Calculated properties

[PBE] VO2, (100) slab, thickness ≈ 11 Å, S substituted for the outermost O (remark: doubtful): work function = 5.59 eV
[PBEsol] zinc-blende TiC (F-43m): volume = 12.9 Å³ per atom [observed: TiC (Fm-3m): volume = 10.13 Å³/atom (diffraction)]
[LDA] rhombohedral As3P (R-3m), (10-11) surface, d_slab = 5.4 Å (remark: doubtful: it includes the strain energy of another functional's geometry): surface energy = 0.38 J/m²
[PBE] monoclinic Y2Cl3 (C2/m), (010) surface, d_slab = 5.8 Å: calculated band gap = 0.00 eV [observed: Y2Cl3 (C2/m): optical gap = 1.14 eV (at room temperature, from optical reflectance, on a pressed powder)]
[optB86b-vdW] monoclinic CoPtGeSi (P2_1), (100) surface, d_slab = 9.6 Å: density of states within about 0.2 eV of the Fermi level = 0.554 states/eV per atom
[PBEsol] TiTaAl4 (Amm2), (010) surface, 5.9 Å film: work function = 4.36 eV
[PBEsol] Ti2CN (R-3m), neutral C vacancy, 32-atom cell: density of states within about 0.4 eV of the Fermi level = 0.320 states/eV per atom
[PBEsol] MgCdZn2S4 (P3m1), (11-20) surface, 5.9 Å film: ionization potential = 6.12 eV
[PET-OMAD-S (machine-learned potential)] trigonal ordered Sn0.75Ge0.25Sb (P-3m1): shear modulus (Hill average) = 23.77 GPa, Young's modulus (Hill average) = 62.31 GPa, highest zone-centre vibration of the computed cell = 143.8 cm⁻¹
[PBE] monoclinic HfTi4C2N3 (Cm), neutral N-site vacancy (site 1 of 3), 30-atom host supercell: density of states within about 0.4 eV of the Fermi level = 0.337 states/eV per atom
[PBEsol] rock-salt NaH: lattice constant a = 4.791 Å, density = 1.450 g/cm³, mean distance to the nearest neighbour = 2.395 Å, mean distance from Na to its 6 nearest neighbours = 2.395 Å [observed: a = 4.89 Å (rock salt), density = 1.396 g/cm³ (rock-salt)]
[PET-MAD-S 1.6 (machine-learned potential)] fluorite CaF2: volume = 13.5 Å³ per atom [observed: volume = 13.59 Å³/atom (298 K, diffraction)]
[PBE+D3(BJ)] tetragonal SiS2 (I-42d), (110) surface, 5.7 Å film (remark: doubtful: it includes the strain energy of another functional's geometry): surface energy = 0.80 J/m²
[MACE-MPA-0 (machine-learned potential)] hexagonal Hf6FeSb2 (P-62m): volume = 20.5 Å³ per atom
[PBEsol] Hf2TiN3 (P-3m1), (10-10) surface, 10.8 Å film: work function = 4.01 eV
[PBE] trigonal NbWSSe3 (P3m1), neutral S self-interstitial, 24-atom supercell, referenced to the pure elements (remark: doubtful: it includes the strain energy of another functional's geometry): defect formation energy = 2.69 eV
[r²SCAN] TiCrC2 (R-3m), neutral Cr vacancy, 28-atom cell: mean outward shift of the defect site's first shell of neighbours = 0.032 Å, largest shift of a host atom = 0.086 Å
[PBE+D3(BJ)] orthorhombic LaLuO3, (001) surface, d_slab = 8.7 Å: electron affinity = 1.68 eV
[PBEsol] SnO2 (P3221), (0001) surface, 8.4 Å film: surface energy = 0.50 J/m²
[PBEsol] GeSi2N4 (P21/m), Ga substituting for Si (site 1 of 2), 1 in 8: lattice constant a = 7.806 Å, lattice constant b = 2.986 Å, lattice constant c = 7.803 Å, mean distance from the doped site to its 4 nearest neighbours = 1.873 Å, change in volume per atom = 2.213 %
[PBE+D3(BJ)] rhombohedral ordered Cd0.5Zn0.5Te0.5Se0.5 (R3m) (remark: doubtful: so small a gap may close between the k-points): calculated band gap = 0.07 eV
[PBEsol] rhombohedral AgHf2N3 (R-3m): bulk modulus = 189 GPa
[PBE+D3(BJ)] In2GaP2As (P3m1), Hg substituting for In (site 4 of 4), 1 in 12: calculated gap between filled and empty levels = 0.000 eV
[PBEsol] hexagonal ScY2AlO6 (P-6m2), (11-20) surface, d_slab = 7.1 Å: calculated smallest direct gap = 3.212 eV
[PBE] GaSe, neutral Ga vacancy in a sheet, 36-atom cell, Ga-rich: defect formation energy = 2.87 eV
[SevenNet-l3i5 (machine-learned potential)] orthorhombic Zr2S3O (Pmc2_1): elastic Debye temperature = 417.8 K
[HSE06@PBE] ferroelectric LiNbO3 (R3c), (11-20) surface, 7.7 Å film: electron affinity = 3.58 eV [observed: LiNbO3 (R3c): electron affinity = 1.5 eV]
[PET-OMat-S (machine-learned potential)] monoclinic YCI (C2/m), 2D slab, 1 ML (remark: doubtful: it includes the strain energy of another functional's geometry): energy of formation = -0.98 eV per atom
[WC] MgCd2Zn3O6 (P31m): hole mass (harmonic mean over directions) = 0.364 m_e
[PBEsol] cubic CsRbPdCl6 (F-43m), neutral Cl-site vacancy, 36-atom host supercell: largest spin moment on one atom = 0.440 μB
[PBE+D3(BJ)] rhombohedral ordered InSe0.5S0.5 (R3m), 2D slab, 3-layer stack (remark: doubtful): ionization potential = 5.96 eV
[PBE+D3(BJ)] trigonal WSSe (P-3m1), 2D slab, 2-layer stack: mean distance to the nearest neighbour = 2.454 Å, height between the outermost atoms = 9.580 Å, mean spacing of the layers = 6.375 Å